{"formula": "Ni3SnN", "sg": "Pm-3m, no. 221", "xc": "PBEsol+DMFT", "computed bandgap energy [eV]": 0.00}
{"formula": "MgMoN2", "sg": "P6_3/mmc, no. 194", "case": "+2% equibiaxial strain in (0001)", "xc": "SevenNet-0+D3(BJ) (machine-learned potential)", "cell volume per atom [Å³ per atom]": 9.9, "experiment": "unstrained MgMoN2 (P63/mmc): volume 9.68 Å³/atom (298 K, diffraction)"}
{"formula": "A15 Mo3Sn", "sg": "Pm-3n", "case": "-3% biaxial strain in the (001) plane", "xc": "HISS", "computed bandgap energy [eV]": 0.00}
{"formula": "ferroelectric LiNbO3", "case": "+1% equibiaxial strain in (11-20)", "xc": "WC", "cell volume per atom [Å³ per atom]": 10.8, "experiment": "unstrained LiNbO3 (R3c): volume 10.62 Å³/atom (300 K, diffraction)"}
{"formula": "NbNi2", "sg": "Immm, no. 71", "xc": "PBEsol", "remark": "without LO-TO splitting", "top zone-centre optical mode [cm-1]": 243}
{"formula": "Zn2Y6Ga3Si", "sg": "I4mm, no. 107", "case": "at the lattice parameters of Mg2Y6Ga3Si", "xc": "PBEsol", "lowest zone-center optical phonon frequency (negative if imaginary) [cm-1]": 69.90}
{"formula": "ErZnAsO", "sg": "R-3m, no. 166", "case": "at the lattice parameters of LaZnAsO", "xc": "PBEsol", "total magnetic moment per atom [μB/atom]": 0.70}
{"formula": "GaAl2PAs2", "sg": "Immm, no. 71", "xc": "AM05", "density of states within about 0.2 eV of the Fermi energy [states/eV per atom]": 0.400}